Benchmark for stannite Cu2MnSnS4 (I-42m)

Lattice constant a: calculated: r²SCAN 5.485 Å; PBEsol 5.418 Å; PBE 5.513 Å | measured: 5.518 Å (polycrystal); 5.49 Å (stannite, 300 K); 5.548 Å (tetragonal); 5.52 Å (295 K, powder XRD)